HSE06 gives AgCa$_2$LiBr$_6$ in R3 (remark: without LO-TO splitting) a highest phonon wavenumber at q = 0 (without LO–TO splitting) of 220 cm^-1.

r2SCAN gives 10H-SiC in P3m1 (at 4 GPa) (remark: without LO-TO splitting) a highest phonon wavenumber at q = 0 (without LO–TO splitting) of 983 cm^-1. Experimentally, SiC (3C (zinc blende), F-43m) at ambient pressure has a highest zone-centre phonon of 797.5 cm⁻¹ (292 K, FTIR reflectance).